First-principles data

tin monocarbide (space group No. 216), cell parameters taken from TiC | MS2 | computed VBM–CBM gap 1.21 eV
WZ indium(III) phosphide, ε_biax = -1% in the (0001) plane | PBE+D3(BJ) | computed VBM–CBM gap 0.71 eV [measured: InP (P63mc): band gap 1.42 eV (nanostructure, 300 K, photoluminescence)]
magnesium mercury oxide Mg5Hg2O7 (space group No. 166) | optB88-vdW | computed VBM–CBM gap 1.20 eV
MnTe2 (space group Pa-3), +3% biaxial strain in the (110) plane | revPBE | computed VBM–CBM gap 0.00 eV
ordered In0.5Al0.5As0.5Sb0.5 (space group No. 25) | GW (G0W0 from PBE) | computed VBM–CBM gap 0.62 eV
strontium zirconium tin oxide Sr2ZrSnO6 (space group No. 87), (001) plane strained biaxially by +1.5%, remaining dimensions unchanged | r2SCAN+rVV10 | computed VBM–CBM gap 4.52 eV
Y2ScInN4 (space group I4/mmm), -2% biaxial strain in the (110) plane | revPBE | computed VBM–CBM gap 0.68 eV
MnAl2O4 spinel (space group Fd-3m) | HSEsol | computed VBM–CBM gap 4.51 eV
hafnium zirconium vanadium sulfide HfZrVS6 (space group No. 156) | PBE+D3(BJ) | computed VBM–CBM gap 0.00 eV
ordered ScGa0.5Al0.5O3 (space group No. 8) | WC | computed VBM–CBM gap 3.58 eV
ordered GeS0.25Se0.75 (space group No. 6), at 4 gigapascals | HSE06 | computed VBM–CBM gap 0.83 eV [measured: GeS0.25Se0.75 (alloy, Pnma): band gap 1.27 eV (nanostructure, diffuse reflectance)]
Chevrel phase FeMo6Se8 (space group No. 148) | PBE | computed VBM–CBM gap 0.00 eV
NbCr2MoP4 (space group Pm), at 6 GPa | PBEsol | computed VBM–CBM gap 0.00 eV
silver bismuth chloride AgBiCl4, sheet | PBEsol | computed VBM–CBM gap 1.64 eV
Zn2CdS2Se (space group No. 119) | HSE06 | computed VBM–CBM gap 2.50 eV
ordered Hf0.5Zr0.5S2 (space group No. 119) | HSE06@PBE | computed VBM–CBM gap 1.51 eV